Calculated properties

According to DFT-PBE, ordered InTe0.125Se0.125S0.75 (No. 8) (-1.5% biaxial strain in the (010) plane) has a computed smallest direct gap of 1.365 eV.
According to DFT-PBEsol, CoO (R3m) (-1% biaxial strain in the (0001) plane) has a volume of 10.5 Å³/atom. In experiments on unstrained CoO (Fm-3m), the volume is 9.68 Å³/atom (diffraction).
At the DFT-PBEsol level, CaZnPt3O8 (R3m) (remark: doubtful: it includes the strain energy of another functional's geometry) shows a formation energy of -1.16 eV/atom.
At the DFT-PBEsol level, Pb2ZrTiO6 (I4mm) shows a volume of 13.3 Å³/atom.
According to DFT (LDA), Nb3ZrN4 (C2/m) has a computed band gap of 0.00 eV.
At the DFT-PBEsol level, xenotime yttrium phosphate (No. 141) (+6.75% shear strain between [100] and [001]) shows a lowest optical phonon at the zone centre (negative if imaginary) of 108.3 cm⁻¹.
At the HSE06@PBE level, SnO2 (P6222) shows a computed band gap of 3.72 eV. Experiment gives SnO2 (tetragonal) a band gap of 3.6 eV (bulk value).
At the PET-OMat-S (machine-learned potential) level, NiAs2O6 (No. 162) shows a volume of 10.2 Å³/atom.
According to revTPSS, a 2D slab of BiSbSe2Te has a computed band gap of 0.96 eV.
According to PET-OMat-S (machine-learned potential), EuAg3 (No. 225) (remark: without LO-TO splitting) has a highest zone-center phonon frequency of 120 cm-1.
At the PET-OMat-S (machine-learned potential) level, tantalum nitride (No. 194) (on the lattice of HfN) shows a lowest optical phonon at the zone centre (negative if imaginary) of 76.95 cm⁻¹.
At the GFN1-xTB (tight binding) level, Ti4MoN5 (No. 12) shows a volume of 9.3 Å³/atom.
At the optB88-vdW level, Cd3SSe2 (No. 119) shows a hole mass (harmonic mean over directions) of 0.193 m_e.
At the PET-MAD-S 1.6+D3(BJ) (machine-learned potential) level, Sn3S4Se2 (No. 156) shows a lowest optical phonon at the zone centre (negative if imaginary) of 22.89 cm⁻¹.
At the DFT (LDA) level, copper gallium sulfide (No. 166) (+1.5% biaxial strain in the (0001) plane) shows a volume of 15.3 Å³/atom. In the lab, unstrained CuGaS2 (I-42d) shows a volume of 18.75 Å³/atom (diffraction).
At the PBE+U level, Co3P2O9 (I4cm) shows a largest spin moment on one atom of 2.820 μB.
At the DFT-PBE level, Ca2TiSnO6 (No. 87) (at 8 GPa) shows a computed smallest direct gap of 3.443 eV.
At the GLLB-SC level, MgZn2O3 (No. 156) (+3% biaxial strain in the (0001) plane) shows a mean electron effective mass of 0.30 m_e.
According to DFT-PBE, LaSc2In2N5 (No. 160) (on the lattice of YSc2In2N5) has a hole mass (harmonic mean over directions) of 0.606 m_e.
According to PBE+D3(BJ), TiSn2S3Se3 (No. 156) (-0.8% uniaxial strain along [1-100]) (remark: doubtful: the cells may differ in a second way, such as a distortion that only some of them made, so their differences needn't come from the stated change) has a mean distance to the nearest neighbour of 2.565 Å, a shortest distance from Ti to its first shell of neighbours of 2.434 Å and a longest distance from Ti to its first shell of neighbours of 2.633 Å.
At the DFT-PBE level, NaFeAs (P4/nmm) (+1.2% biaxial strain in the (001) plane) shows a density of states within about 0.2 eV of the Fermi level of 0.492 states/eV per atom.
At the DFT-PBEsol level, a 2D slab of MnBi2S4 (+0.5% biaxial strain in its plane) shows a mean distance to the nearest neighbour of 2.654 Å, a height between the outermost atoms of 9.466 Å, a shortest distance from S to its first shell of neighbours of 2.601 Å and a longest distance from S to its first shell of neighbours of 2.694 Å.
At the GW (G0W0 from PBE) level, ordered Ga0.5Al0.5As0.25P0.75 (No. 42) (+2% uniaxial strain along [010]) shows a computed smallest direct gap of 1.980 eV.
According to SevenNet-l3i5 (machine-learned potential), Fe3AlO6 (R3) has a bulk modulus of 123 GPa.
According to PET-OMat-S (machine-learned potential), ordered Sn0.5GeSi1.5N4 (No. 5) has a shear modulus (Hill average) of 104.9 GPa, a Young's modulus (Hill average) of 268.0 GPa, a Poisson's ratio (Hill average) of 0.277, a Vickers hardness (empirical estimate) of 15.84 GPa, a longitudinal speed of sound in a polycrystal of 8.384 km/s and a transverse speed of sound in a polycrystal of 4.655 km/s.
At the HSE06@PBE level, ordered Mg0.25Cd0.75Se (No. 38) shows a computed band gap of 1.69 eV.
According to PET-OMAD-S (machine-learned potential), PbSiGeC (No. 160) (remark: without LO-TO splitting) has a highest zone-center phonon frequency of 724 cm-1.
According to SevenNet-0+D3(BJ) (machine-learned potential), In6AlPAs6 (No. 8) (+2% biaxial strain in the (010) plane) has an energy relative to the unstrained cell of 5.714 meV/atom and a mean in-plane stress, positive in tension of 1.679 GPa.
At the DFT-PBEsol level, GeCN2O (No. 4) shows a lattice constant a of 4.968 Å, a lattice constant b of 4.384 Å, a lattice constant c of 5.011 Å, a density of 4.480 g/cm³, a mean distance to the nearest neighbour of 1.511 Å and a β of the conventional cell of 119.1 °.
At the rSCAN level, BaSrHf2O6 (Fm-3m) shows a computed smallest direct gap of 4.168 eV.
At the MACE-MPA-0 (machine-learned potential) level, PbS (P63/mmc) shows a bulk modulus of 48 GPa. When PbS (cubic, Fm-3m) is measured, the bulk modulus is 62 GPa (293 K, polycrystal average from single-crystal data).
At the r2SCANh level, vacancy-ordered double perovskite cesium hexachlorostannate shows a computed band gap of 3.96 eV. When it is measured, the band gap is 3.9 eV (vacancy-ordered double perovskite).